| crystal | space group | case | expt. | method | remark | result |
|---|---|---|---|---|---|---|
| SSe2Y2(11-20) surface | P-6m2 | thickness t = 4.4 Å | - | GGA-PBE | - | E_surf 0.54 J/m² |
| Ge2SeSn2Te3 | Pm | ultrathin sheet, 2 layers thick | - | LDA | doubtful | electron affinity 3.87 eV |
| Al2NiPt(100) surface | Pmn21 | thickness t = 4.1 Å | - | GGA-PBE | - | work function Φ 4.69 eV |
| AsFe2I(11-20) surface | P-6m2 | thickness t = 5.6 Å | - | GGA-PBEsol | - | net magnetic moment μ 1.35 μB per atom |
| Fe5Ni2 | C2/m | (100) surface, 4.1 Å film | - | r²SCAN | - | density of states within about 0.2 eV of the Fermi energy 0.880 states/eV per atom; spin polarization near E_F -68.85 %; largest atomic spin magnetic moment 2.984 Bohr magnetons |
| Cd3SSe2 | I-4m2 | (100) surface, 6.5 Å film | - | GGA-PBEsol | - | calculated band gap E_g 1.48 eV |
| CaZrIn3Sn3 | P4mm | neutral Sn interstitial, 32-atom cell | - | GGA-PBE | - | density of states within about 0.4 eV of the Fermi energy 0.523 states/eV per atom |
| HfN3Zr2 | P-3m1 | neutral N vacancy (V_{N}) (site 3 of 3), 36-atom cell, μ_i = μ_i(pure element) | - | PET-OMat-S (machine-learned potential) | - | E_form 3.22 eV |
| NaNbO3 | R3c | (11-20) surface, 5.5 Å film | bulk NaNbO3 (Pbcm): smallest direct gap = 4.45 eV (295 K, spectroscopic ellipsometry) | GGA-PBEsol | - | calculated direct gap E_g,dir 3.408 eV |
| SnPbSTe | R3m | (11-20) surface, 11.0 Å film | - | r²SCAN | - | E_surf 0.31 J/m² |
| LaOs2Si2(100) surface | I4/mmm | thickness t = 8.4 Å | - | WC | - | density of states within about 0.2 eV of the Fermi energy 0.850 states/eV per atom |
| KNaSe | F-43m | - | KNaSe (Pnma): volume = 28.00 Å³/atom (diffraction) | SevenNet-0 (machine-learned potential) | - | cell volume per atom 33.3 Å³/atom |